First-principles data

Q: What does SevenNet-l3i5 (machine-learned potential) give for CdSnSb2 [R3m]?
A: The lowest ω$_{opt}$(Γ) (< 0 if imaginary) is 22.87 1/cm.

Task: estimate the LDA result for SnZn$_3$O$_4$ (tin zinc oxide) [C2/m, #12].
Answer: lowest ω$_{opt}$(Γ) (< 0 if imaginary) -91.96 1/cm

Task: estimate the MACE-MPA-0 (machine-learned potential) result for Co$_2$AuCu$_3$Sn$_6$ intermetallic [P312, #149].
Answer: bulk elastic modulus 82 GPa

Task: estimate the HSE result for V6O7F5 [Amm2] (Amm2 order with 60% unlike pairs).
Answer: net spin moment 0.6 μB per atom

Q: What does LDA give for Y$_2$AlN$_3$ (yttrium aluminum nitride) [R3, #146] (remark: doubtful)?
A: The harmonic mean of the directional hole effective masses is 0.884 mₑ.

Task: estimate the PBE0@PBE result for CdZnSn2O6 [R3] (+0.5% biaxial strain in the (0001) plane).
Answer: calculated E$_{gap}$ 3.6 eV

Q: What does GGA-PBE give for CoGe$_3$ (cobalt germanide) [P4$_2$/mnm, #136]?
A: The DOS within ~0.4 eV of E$_F$ is 0.527 states/eV per atom.

Q: What does HSE06@PBE give for CdZnSSe [Pm, #6] (under uniaxial strain of +2% in the [010] direction, other dimensions fixed)?
A: The calculated E$_{gap}$ is 1.8 eV.
When Cd0.5Zn0.5S0.5Se0.5 (wurtzite, P63mc) is measured, the band gap is 2.45 eV (film, 300 K, optical transmission).

Q: What does LDA give for ZnHgSeTe [P3m1] (remark: doubtful: it includes the strain energy of another functional's geometry)?
A: The formation energy is -0.3 eV/atom.

Q: What does rigid-ion Morse (force field) give for ZrMg$_4$GeO$_8$ [C2/m, #12]?
A: The lowest ω$_{opt}$(Γ) (< 0 if imaginary) is 156.6 1/cm.

Q: What does PET-MAD-S 1.6 (machine-learned potential) give for AgSn$_2$As$_2$ (silver tin arsenide) [R$\bar{3}$m, #166]?
A: The bulk elastic modulus is 50 GPa.

Q: What does RPBE give for RuNiAl2 [P4/mmm] (-0.8% uniaxial strain along [001]) (remark: without LO-TO splitting)?
A: The maximum zone-center phonon frequency (no LO-TO splitting) is 376 1/cm.

Task: estimate the SCAN result for Sn$_5$MgO$_6$ (tin magnesium oxide) [P4mm, #99] (+1.5% equibiaxial strain in (001)).
Answer: electron band mass 0.37 mₑ

Q: What does SevenNet-l3i5 (machine-learned potential) give for a two-dimensional (2D) nanosheet of HfTeO$_2$?
A: The formation energy is -2.2 eV/atom.

Task: estimate the PET-OMat-S (machine-learned potential) result for TaNbWC$_3$ (tantalum niobium tungsten carbide) [Imm2, #44].
Answer: G$_H$ 177.2 GPa, isotropic Young's modulus in the Voigt–Reuss–Hill (VRH) scheme 446.6 GPa, ν (Hill average) 0.260, aggregate compressional wave velocity V$_P$ 6.651 km s⁻¹, shear sound speed (polycrystalline) 3.788 km s⁻¹ and θ$_D$ from elastic constants 562.5 K

Q: What does GGA-PBEsol give for rock-salt SnSe [Fm-3m] (+1.6% biaxial strain in the (001) plane, other dimensions held)?
A: The mean distance to the closest neighbouring atom is 2.969 Å, the minimum first-shell distance around Sn is 2.969 Å and the distance from Sn to its farthest first-shell neighbor is 3.016 Å.

Task: estimate the PET-OMat-S (machine-learned potential) result for MoWGeSi$_3$ [Cm, #8] (uniaxial [100] strain of +4.5%).
Answer: total energy per atom referenced to zero strain 29.56 meV atom⁻¹ and stress along the uniaxial loading direction (positive for tension) 14.38 GPa

Task: estimate the r²SCAN result for AlB2-type CaSi2 [P6/mmm].
Answer: DOS within ~0.2 eV of E$_F$ 0.508 states/eV per atom

Task: estimate the SevenNet-0 (machine-learned potential) result for MgCdAl4O8 [F-43m] (remark: without LO-TO splitting).
Answer: maximum zone-center phonon frequency (no LO-TO splitting) 816 1/cm

Q: What does PBE+D3(BJ) give for MoReS3Se [P-6m2]?
A: The formation energy is -0.6 eV/atom.

Task: estimate the GGA-PBE result for Ir2TlPb2 [P-3m1] (+1.2% uniaxial strain along [0001]) (remark: doubtful: it includes the strain energy of another functional's geometry).
Answer: total energy per atom referenced to zero strain -3.265 meV atom⁻¹

Task: estimate the r2SCAN+D3(BJ) result for water [P4$_2$nm, #102].
Answer: calculated min. direct gap 6.466 eV
Measurements on H2O (ice, P63/mmc) find an optical gap of 7.4 eV (ultraviolet absorption edge).

Task: estimate the GGA-PBE result for B1 zinc(II) oxide.
Answer: density ρ 6.620 g/cm^3, mean distance to the closest neighbouring atom 2.169 Å, cell length a 4.338 Å and average of the 6 shortest interatomic distances from the Zn site 2.169 Å
When it is measured, the density is 6.91 g/cm³ (rock salt) and a = 4.27 Å (rock salt, 298 K, high-pressure phase, extrapolated to zero pressure, high-pressure X-ray diffraction).

Q: What does BKS (force field) give for α-quartz SiO2 [P3221] (+1% biaxial strain in the (0001) plane)?
A: The average volume per atom is 13 Å³/atom.
Experiment gives unstrained SiO2 (P3221) a volume of 12.55 Å³/atom (diffraction).

Task: estimate the PET-MAD-S 1.6 (machine-learned potential) result for RuPt intermetallic [R$\bar{3}$m, #166] (-0.5% equibiaxial strain in (0001)).
Answer: lowest ω$_{opt}$(Γ) (< 0 if imaginary) 122.6 1/cm

Task: estimate the r²SCAN result for Zn$_5$Ge$_3$O$_8$ [Cm, #8] (remark: doubtful: it includes the strain energy of another functional's geometry).
Answer: formation energy -1.2 eV/atom

Q: What does GGA-PBEsol give for cubic BaSnO3 [Pm-3m] (remark: doubtful)?
A: The harmonic mean of the directional hole effective masses is 0.943 mₑ.

Q: What does GLLB-SC give for Ba$_2$ZrTiO$_6$ (barium zirconium titanium oxide) [P4/mmm, #123] (uniaxial [001] strain of -1%) (remark: doubtful)?
A: The harmonic mean of the directional hole effective masses is 1.627 mₑ.

Task: estimate the LDA result for CdCl2-type nickel dichloride [R$\bar{3}$m, #166] (+2% equibiaxial strain in (0001)).
Answer: largest local spin magnetic moment μ$_{spin}$ 1.413 μB, total energy per atom referenced to zero strain 5.920 meV atom⁻¹ and average in-plane stress (tensile positive) 2.597 GPa
Experimentally, unstrained NiCl2 (CdCl2 type, R-3m) has an ordered moment of 2.11 μB (for Ni).

Q: What does PBE0 give for InScAl2N4 [Pmm2]?
A: The calculated E$_{gap}$ is 3.0 eV.

Q: What does GGA-PBEsol give for HfTiZr2O8 [I-42m]?
A: The cell length a is 5.014 Å, the c is 10.34 Å, the density ρ is 6.859 g/cm^3, the mean distance to the closest neighbouring atom is 1.979 Å, the minimum first-shell distance around Ti is 1.854 Å and the distance from Ti to its farthest first-shell neighbor is 1.854 Å.

Q: What does MACE-MPA-0 (machine-learned potential) give for LuSiGeNbO$_8$ [I$\bar{4}$m2, #119]?
A: The G$_H$ is 80.91 GPa, the isotropic Young's modulus in the Voigt–Reuss–Hill (VRH) scheme is 214.1 GPa, the elastic stiffness c11 is 358.1 GPa, the elastic stiffness c12 is 75.58 GPa, the elastic stiffness c13 is 139.3 GPa and the elastic stiffness c33 is 405.3 GPa.